VNb5Sn2 [No. 115], -0.8% isotropic strain within the (100) plane
functional: DFT-r2SCAN
unit cell dimension c: 5.224 Å
crystal density: 8.643 g/cm³

TlTaF6 [No. 166]
functional: DFT-HSE06
remark: doubtful: two programs disagree under PBEsol
unit cell dimension c: 16.08 Å

Sr2Ag2PSb [No. 187], +3% isotropic strain within the (10-10) plane
functional: DFT-PBEsol
unit cell dimension c: 8.605 Å
crystal density: 5.758 g/cm³
mean nearest-neighbour distance: 2.830 Å
minimum first-shell coordination distance d_min of Sr: 3.256 Å
distance from Sr to its farthest first-shell neighbor: 3.528 Å
(10-10) out-of-plane strain: -1.834 %

NbCo2 [No. 194], -3% isotropic strain within the (10-10) plane
functional: DFT-PBEsol
unit cell dimension c: 7.421 Å
crystal density: 9.862 g/cm³
mean nearest-neighbour distance: 2.411 Å
minimum first-shell coordination distance d_min of Nb: 2.667 Å
distance from Nb to its farthest first-shell neighbor: 2.922 Å
(10-10) out-of-plane strain: 2.573 %

ErCoC [No. 131], +0.8% strain applied along the [100] axis
functional: DFT-PBEsol
unit cell dimension c: 6.655 Å
crystal density: 9.210 g/cm³
mean nearest-neighbour distance: 2.012 Å
minimum first-shell coordination distance d_min of C: 1.789 Å
distance from C to its farthest first-shell neighbor: 1.804 Å
⟨ε⊥⟩: -0.180 %

BaMg2LaFe [P4/mmm], Pmmm order
functional: DFT-r2SCAN
unit cell dimension c: 5.399 Å
crystal density: 4.469 g/cm³
mean nearest-neighbour distance: 2.776 Å

scheelite-type ScVO4 [I41/a], -0.8% uniaxial strain along [110]
functional: DFT-HSE06
unit cell dimension c: 10.67 Å
crystal density: 4.247 g/cm³
mean nearest-neighbour distance: 1.794 Å
minimum first-shell coordination distance d_min of O: 1.711 Å
distance from O to its farthest first-shell neighbor: 1.722 Å
⟨ε⊥⟩: 0.328 %
measured: unstrained ScVO4 (I41/amd): density = 3600 kg/m³, or 3.6 g/cm³

TiNiGe [No. 189], -1.6% isotropic strain within the (10-10) plane
functional: DFT-r2SCAN
unit cell dimension c: 3.639 Å
crystal density: 7.354 g/cm³
mean nearest-neighbour distance: 2.438 Å
minimum first-shell coordination distance d_min of Ni: 2.355 Å
distance from Ni to its farthest first-shell neighbor: 2.944 Å
(10-10) out-of-plane strain: 1.540 %
measured: unstrained TiNiGe (NiTiSi type, Pnma): density = 7.11 g/cm³ (293 K, X-ray density, X-ray diffraction)

Y2MnZrS6 [No. 146], +1.6% isotropic strain within the (10-10) plane
functional: DFT-HSE06
unit cell dimension c: 18.16 Å
crystal density: 3.675 g/cm³
mean nearest-neighbour distance: 2.576 Å
minimum first-shell coordination distance d_min of Zr: 2.519 Å
distance from Zr to its farthest first-shell neighbor: 2.634 Å
(10-10) out-of-plane strain: -1.575 %

hexagonal TaB2, +3% isotropic strain within the (10-10) plane
functional: DFT-r2SCAN
unit cell dimension c: 3.407 Å
crystal density: 11.76 g/cm³
mean nearest-neighbour distance: 1.985 Å
minimum first-shell coordination distance d_min of Ta: 2.448 Å
distance from Ta to its farthest first-shell neighbor: 2.492 Å
(10-10) out-of-plane strain: -1.654 %
measured: unstrained TaB2 (hexagonal, P6/mmm): c = 3.249 Å, density = 12.54 g/cm³ (theoretical density from lattice)

RuPt2AgCu4 [No. 166], +1.5% isotropic strain within the (11-20) plane
functional: DFT-PBEsol
unit cell dimension c: 20.90 Å
crystal density: 13.19 g/cm³
mean nearest-neighbour distance: 2.564 Å
minimum first-shell coordination distance d_min of Pt: 2.556 Å
distance from Pt to its farthest first-shell neighbor: 3.050 Å
(11-20) out-of-plane strain: -1.273 %

Mn5Co [No. 65]
functional: DFT-PBEsol
unit cell dimension c: 3.439 Å

Ag2FeCuAs2O8 [P-4]
functional: DFT-PBEsol
remark: doubtful
unit cell dimension c: 6.002 Å

Co6LiZnGa4 [I4/mmm], +0.5% biaxial strain in the (100) plane
functional: DFT-r2SCAN
unit cell dimension c: 16.94 Å
crystal density: 8.556 g/cm³
mean nearest-neighbour distance: 2.426 Å
minimum first-shell coordination distance d_min of Li: 2.461 Å
distance from Li to its farthest first-shell neighbor: 2.842 Å
(100) out-of-plane strain: -0.294 %

CsKRhF6 [No. 156]
functional: DFT-r2SCAN
remark: doubtful
unit cell dimension c: 4.870 Å

SrBi2O6 [P-31m], +2% uniaxial strain along [11-20]
functional: DFT-r2SCAN
unit cell dimension c: 5.334 Å
crystal density: 6.857 g/cm³
mean nearest-neighbour distance: 2.166 Å
minimum first-shell coordination distance d_min of O: 2.115 Å
distance from O to its farthest first-shell neighbor: 2.134 Å
⟨ε⊥⟩: -0.766 %
measured: unstrained SrBi2O6 (P-31m): a = 5.541, c = 5.34 Å (diffraction)